DFT-r2SCAN predicts that Gd3NbO7 (Cmcm) has a formation energy of -3.5 eV/atom. DFT-r2SCAN predicts that Fe2ReAl (P4/mmm) has a bulk modulus of 185 GPa. r2SCAN+U predicts that Na3Mn2SbO6 (C2/m, No. 12) has a formation energy of -2.0 eV/atom. r2SCAN linear response, Monte Carlo gives CoNi6Al (P4/mmm) (transition: Curie) a Curie temperature by linear response of 872 K. r2SCAN+DMFT at 600 K with a fixed double counting and no 4f levels on trivalent Ce predicts that CeRu4P12 (Im-3) has a magnetic ions' share of the states at the poorer edge of the gap by DMFT, taken as 0 if there is no gap or a wide band sets it of 0.00 %. DFT-HSE06 predicts that Zn3BeSe4 (I-42m, No. 121) has a calculated band gap of 3.0 eV. r2SCAN+rVV10 predicts that Sc2GeTe (R-3m, No. 166) has a magnetic moment of 0.0 μB/atom. r2SCAN+U+rVV10 gives Mn3WO6 (R-3, No. 148) a volume of 12 Å³/atom. As measured, it has a volume of 11.96 Å³/atom (diffraction). r2SCAN+DMFT at 600 K with U = 6 eV, J = 0.42 eV and a fixed double counting, paramagnetic gives Mn5B6 (Cmmm, No. 65) (u: 6.0, j: 0.42, double counting: fixed, bands: r2scan, kelvin: 600) a paramagnet's gap by DMFT of 0.0 eV and a paramagnet's largest lasting local moment along one axis by DMFT of 0.64 μB. diffusion Monte Carlo on cohesion (with LDA's fixed nodes) predicts that Mg2BN2Cl (C2/c, No. 15) has a cohesive energy by diffusion Monte Carlo of 4.77 eV per atom. r2SCAN+U gives Rb4CuSi2O7 (P-1, No. 2) a density of 3.68 g/cm³ and an energy above competing phases of -2 meV/atom. DFT-r2SCAN gives bismuth copper oxysulfide (P4/nmm, No. 129) a calculated band gap of 0.8 eV. Experiment gives it a band gap of 1.07 eV (approximate).